| Crystal | Space group | System | experiment | Method | Remark | Electron affinity (EA) [eV] |
|---|---|---|---|---|---|---|
| BaZnOS | Cmcm | (100) surface, 3.9 Å film | - | HSEsol | - | 1.87 |
| SnGeSe2 | P21/m | sheet, 2 layers | - | rev-vdW-DF2 | - | 4.21 |
| diamond cubic silicon | - | (110) facet, hydrogen-terminated film, 5.8 Å thick | - | DFT-PBEsol | - | 3.45 |
| As2Se3 | R-3m | sheet, 3 layers | - | DFT-PBEsol | - | 4.77 |
| trigonal Be₂BiI (beryllium bismuth iodide) | P3m1 | (11-20) facet, 10.3 Å slab | - | DFT (r2SCAN) | doubtful: the cells may differ in a second way, such as a distortion that only some of them made, so their differences needn't come from the stated change | 3.31 |
| hexagonal boron nitride | P-6m2 | freestanding sheet, 3-layer | BN (cubic, F-43m): electron affinity -0.3 eV | HSE06@PBE | - | 0.84 |
| ilmenite NiTiO3 | R-3 | (0001) surface, 9.0 Å film | - | DFT (r2SCAN) | not the ground state | 6.31 |
| ferroelectric lithium tantalate | R3c | (11-20) facet, 10.4 Å slab | - | DFT-PBE | - | 3.19 |
| tetragonal Sr₂HfZrO₆ (strontium hafnium zirconium oxide) | I4/m | (100) facet, 11.5 Å slab | - | DFT (LDA) | - | 2.22 |
| Sn₂Pt₂Se₅S₃ | - | freestanding sheet | - | DFT-PBEsol | doubtful: the reference from which the result counts may be unsound | 4.58 |
| wurtzite tin carbide | - | (11-20) facet, hydrogen-terminated film, 5.3 Å thick | - | HSE06@PBE | - | 1.68 |
| alpha-germanium monosulfide | - | freestanding sheet, 3-layer | GeS (Pnma): electron affinity 4.11 eV (photoemission ionisation energy minus band gap) | rev-vdW-DF2 | - | 3.77 |
| cubic Cu₄OS | P-43m | (110) facet, 6.4 Å slab | - | DFT-PBEsol | - | 4.66 |
| brucite-type H₂CdO₂ | - | freestanding sheet, 1L nanosheet | - | DFT (r2SCAN) | - | 1.77 |
| rock-salt PbTe | Fm-3m | (001) surface, 6.4 Å film | PbTe (cubic, Fm-3m): electron affinity 4.6 eV (298 K) | DFT-PBEsol | - | 3.37 |
| monoclinic Be₂CdZnTe₃Se | Cm | (010) facet, 6.2 Å slab | - | DFT (LDA) | - | 3.87 |
| zinc-blende aluminum phosphide | F-43m | (110) facet, 17.4 Å slab | - | PW91 | - | 4.61 |
| 2H-CuAlO2 | P63/mmc | (11-20) surface, 5.7 Å film | - | DFT-PBEsol | - | 3.26 |
| zinc-blende indium antimonide | F-43m | (110) facet, 9.4 Å slab | electron affinity 4.59 eV (single crystal, (110) face, photoelectric threshold minus gap) | hybrid DFT (HSE06) | - | 3.66 |
| rhombohedral B₂CSe | R3m | freestanding sheet, 4-layer | - | rev-vdW-DF2 | doubtful | 3.81 |
| trigonal Zn₄SSeTe₂ | P3m1 | (11-20) facet, 8.2 Å slab | - | DFT-PBEsol | - | 3.50 |
| trigonal MgCdAsCl | P3m1 | (11-20) facet, 8.8 Å slab | - | hybrid DFT (HSE06) | doubtful: the cells may differ in a second way, such as a distortion that only some of them made, so their differences needn't come from the stated change | 4.59 |
| monoclinic ordered Ga₀.₈Al₀.₂As | Cm | (11-20) facet, 6.0 Å slab | - | HSE06@PBE | - | 4.59 |
| W3S4Se2 | Cm | sheet, 2 layers | - | r²SCAN+rVV10 | doubtful | 4.58 |